- RbLiCrO4 (space group P31c, #159), (0001) surface plane, no spin: r²SCAN (remark: may be polar) surface energy σ 0.43 J m-2
- CaNi2Zn3 (space group P6/mmm, #191), (21-31) surface plane, no spin: r²SCAN surface energy σ 1.34 J m-2
- Zr2Ni3 (space group Cmcm, #63), spin-orbit: if heavy: r²SCAN ρ(300 K) for 8 nm × 8 nm wire (r2SCAN, SOC-corrected where applicable) 57.0 μΩ-cm
- Cu3ZnV4O14 (space group P1, #1): Boltzmann equation in r2SCAN+U (remark: without scattering by spins) κ_lat anisotropy ratio (max/min) at 300 K from BTE calculations using r2SCAN with a Hubbard U correction 1.90, smallest principal value of the r2SCAN+U lattice thermal conductivity tensor at 300 K 0.94 W/(m·K), average lattice thermal conductivity at 300 K from the Boltzmann transport equation with r2SCAN+U 1.48 W/(m·K)
- Ti3AlO (space group Cmcm): r²SCAN Allen-Dynes logarithmic average frequency ωln calculated with the r2SCAN functional 24.9 meV, clean-limit London penetration depth (r2SCAN) 77 nm, clean-limit coherence length (r2SCAN) 687 nm, λ⟨ω²⟩ (r2SCAN) 366 meV²
- Ge5Te6 (space group R-3m), (0001) surface: r2SCAN+rVV10 workfunction 4.95 eV
- Sc2Pt4GaGe (space group Amm2, #38): r²SCAN total magnetic moment per atom 0.00 Bohr magnetons per atom
- manganese aluminate spinel (space group Fd-3m, #227), temperature: 300, mass of: Mn, mass: 24.3: Boltzmann equation in r2SCAN, with Mn's mass set to 24.3 mean phonon Γ/ω at 300 K (r2SCAN BTE, atomic mass of one species altered) 1.10 %, relative coherence contribution to the lattice thermal conductivity at 300 K (BTE, r2SCAN, one element's mass changed) 4.00 %, 4-phonon to total scattering rate ratio τ_4ph⁻¹/τ_tot⁻¹ for heat-carrying modes with one element's mass rescaled (phonon BTE, r2SCAN, 300 K) 3.0 %, mean free path above which phonons carry half of the heat at 300 K (Boltzmann transport equation, r²SCAN, altered mass for one element) 48.6 nm
- BiTeO4 (space group Cc): GGA-PBEsol bulk modulus B0 89 GPa
- BaAu2SiSe4 (space group I222, #23): r2SCAN+rVV10 shear modulus G 11 GPa, Young's modulus of elasticity 30 GPa
- AgMg2GaSe4 (space group Pmn2_1, #31), temperature: 600, bands: hse06, carriers: electrons, doping: 19: AMSET without the carriers' screening of phonons (r2SCAN's bands fitted to HSE06's, with spin-orbit coupling) S (AMSET, ne = 10¹⁹ cm⁻³, T = 600 K) -182 μV/K, AMSET power factor at 600 K and optimal electron doping 3.7 μW/(cm K²), (S²σ)_max along the best-performing axis (n-type, T = 600 K, AMSET) 3.9 μW/(cm K²), AMSET n-type PF_best/PF_worst at 600 K and the optimal doping for the best axis 1.1, zT_max (n-type, 600 K, assumed κ_lat) 0.19
- TiSnO4 (space group P-42_1m, #113): r²SCAN ΔEf -2.55 eV atom⁻¹
- hexagonal close-packed thulium: r2SCAN+rVV10 cell volume per atom 30.2 Å³ per atom [expt.: volume 30.10 Å³/atom (diffraction)]
- ScSbS3 (space group Pnma, #62): HSE calculated band gap 2.20 eV
- NiV2O4(SeO3)2 (space group P-1, #2), gap: own, wavelength: 496, thickness: 200: r2SCAN+U with independent particles and r2SCAN+U's gap, where absorption reaches 1 per μm (remark: by direct transitions alone, 0.19 eV above the indirect gap) photon energy at which the absorption coefficient reaches 1 μm⁻¹ 2.49 eV
- Sr2Ag3Al (space group Cm, #8): isotropic Eliashberg theory in r2SCAN Tc (isotropic Migdal–Eliashberg) 0.2 K
- MnFeAl (space group P6_3/mmc, #194): r2SCAN+rVV10 largest atom-resolved magnetic moment 3.47 μ_B, Js 1.74 T, modulus of the electron spin polarization P(EF) 34 %, energy gain of the FM state over the most stable alternative spin configuration 18 meV per magnetic atom
- Fe13O15 (space group P-1, #2): r2SCAN+U ΔEf -1.50 eV atom⁻¹
- Bi2Ga4O9 (space group Pbam, #55): r2SCANh, of the electrons alone, at long wavelengths refractive index anisotropy (Δn) 0.057, refractive index 2.023 [expt.: refractive index 2.089 (at 580 nm, least principal value, prism method)]
- Cu6Zn3As4S12 (space group P1, #1): r2SCAN+rVV10 with independent particles and HSE06's gap, at long wavelengths long-wavelength birefringence in the independent-particle approximation 0.042, zero-frequency IPA refractive index n(0) 2.94
- α-titanium aluminum carbide 312: r2SCAN+rVV10 mass density 4.28 g/cm^3, decomposition energy (negative if stable) -9 meV atom⁻¹, cohesive energy 6.55 eV atom⁻¹, DOS at the Fermi level 0.28 per eV per atom [expt.: density 4.2 g/cm³ (312 MAX phase)]
- Ti3CAs (space group Cmcm): r2SCAN with the coupling to phonons Sommerfeld constant from r2SCAN with any spin-orbit coupling correction included 7.04 mJ/(mol K²)
- Mg3WO6 (space group P2_1/c, #14), carriers: electrons: HSE me* (HSE06, lightest direction) 1.45 m0, largest principal electron effective mass (HSE06) 2.43 m0, assured electron DOS mass mde calculated with the HSE06 hybrid functional 1.55 m0, electron Fermi-surface complexity factor calculated with the HSE06 hybrid functional 1.7, assured electron complexity factor (HSE06) 0.9, HSE06 minimum direct CB1–CB2 splitting near the CBM 0.02 eV
- Ti3Mn (space group Fm-3m, #225), (331) surface plane: r²SCAN surface energy σ 2.03 J m-2